We ran PET-OMat-S (machine-learned potential) on TiCrN2 [P4/mmm] and found that its second-order elastic constant C44 is 104.8 GPa, its Poisson's ratio from the Hill-averaged bulk and shear moduli is 0.243, its longitudinal acoustic velocity (polycrystalline average) is 8.246 km s⁻¹, its isotropic aggregate V_S is 4.806 km s⁻¹ and its Debye temperature from elastic constants is 756.4 K.
We ran SevenNet-l3i5 (machine-learned potential) on MgCdInGa3O8 [R3m] and found that its K_0 is 150 GPa.
When HfZrTi6N8 [Amm2] is calculated with SevenNet-0 (machine-learned potential), the isotropic aggregate V_S is 4.287 km s⁻¹ and the Debye temperature from elastic constants is 655.8 K.
We ran LDA on a sheet of InSbSe3 [R3m] (2 layers) and found that its electron effective mass is 0.16 m₀.
We ran LDA on ZnCdTe2 [P-4m2] and found that its maximum phonon frequency at Γ (simulation cell) is 175.6 1/cm and its ΔH_mix relative to CdTe (F-43m) and ZnTe (F-43m) is 10.57 meV/atom.
We ran PBEsol on a (0001)-oriented NiSi2 surface [P-3m1, trigonal] (thickness t = 21.2 Å) and found that its vacuum work function is 5.4 eV. When NiSi2 (Fm-3m) is measured, the work function is 5.03 eV.
We ran AM05 on RuPdSi4 [R-3m, rhombohedral] (remark: doubtful: it includes the strain energy of another functional's geometry) and found that its formation energy from the elements is -0.4 eV per atom.
When C_B (site 2 of 2) in TaZnB4 [Pmmm, orthorhombic] (C doping level: 12.5%) is calculated with r2SCAN, the near-Fermi-level density of states (DOS, window half-width ≈ 0.4 eV) is 0.194 states/eV per atom.
We ran PBEsol on a (11-20)-oriented ordered In0.5Ga0.5P surface [P3m1, trigonal] (thickness t = 8.0 Å) and found that its CBM depth below vacuum is 3.8 eV.
When F substituting for O (site 3 of 6) in Pb3ZrTi2O9 [Cm] (1 in 18) is calculated with RPBE (remark: doubtful: it includes the strain energy of another functional's geometry), the ΔE_sub is -0.2 eV.
When a (100)-oriented B2AlN3 surface [I-4m2, tetragonal] (thickness t = 4.1 Å) is calculated with PBE0@PBE, the computed energy band gap is 2.1 eV.
When the (11-20) surface of AlBNAs [R3m] (8.1 Å film) is calculated with PET-OMAD-S (machine-learned potential), the surface formation energy is 1.2 J m-2.
We ran PBE on a (010)-oriented ZrPtGe2 surface [Pmn2_1, orthorhombic] (thickness t = 6.2 Å) and found that its near-Fermi-level density of states (DOS, window half-width ≈ 0.2 eV) is 0.583 states/eV per atom.
We ran r2SCAN on ordered Hf0.5Ti0.5O2 [I4_1/a, tetragonal] and found that its atomic volume is 11 Å^3/atom.
We ran PBE0@PBE on Be3ZnO4 [Amm2, orthorhombic] and found that its computed energy band gap is 6.2 eV.
We ran HSE06@PBE on MgSiP2 [Pna2_1, orthorhombic] and found that its computed energy band gap is 2.5 eV. In experiments on MgSiP2 (chalcopyrite, I-42d), the band gap is 2.34 eV (UV-vis-NIR transmittance).
We ran PBE on the (10-10) surface of TiTaAlC [P-3m1] (13.3 Å film) and found that its avg. NN distance r_NN is 2.295 Å, its film thickness measured between the outermost atomic centers is 12.01 Å and its shortest interatomic contact is 2.040 Å.
We ran MACE-MPA-0+D3(BJ) (machine-learned potential) on the (100) surface of AlTaO4 [C2/m] (5.8 Å film) and found that its surface formation energy is 0.9 J m-2.
When HgTe [P3_221, trigonal] is calculated with LDA (remark: doubtful: it includes the strain energy of another functional's geometry), the formation energy from the elements is -0.1 eV per atom. In experiments on HgTe (F-43m), the formation enthalpy is -7.6 kcal/mol (298 K).
When ordered NiGe0.5Si0.5 [Pmc2_1, orthorhombic] is calculated with PBE (remark: doubtful: it includes the strain energy of another functional's geometry), the formation energy from the elements is -0.3 eV per atom.
We ran PBEsol on NbVN2 [P3m1, trigonal] and found that its second-order elastic constant C13 is 209.4 GPa, its second-order elastic constant C33 is 497.6 GPa and its second-order elastic constant C44 is 31.96 GPa.
When a (11-20)-oriented Cd3HgZnTe5 surface [R3m, rhombohedral] (thickness t = 4.6 Å) is calculated with PBE, the surface formation energy is 0.1 J m-2.
When Ba2Sn2Hf3ZrO12 [Cm, monoclinic] is calculated with PBE, the atomic volume is 15 Å^3/atom.
When the (11-20) surface of PbCdTe2 [R-3m] (6.6 Å film) is calculated with optB86b-vdW (remark: doubtful: the gap is so narrow that the bands may be crossed or inverted), the computed smallest valence-to-conduction band gap at the same k-point is 0.183 eV.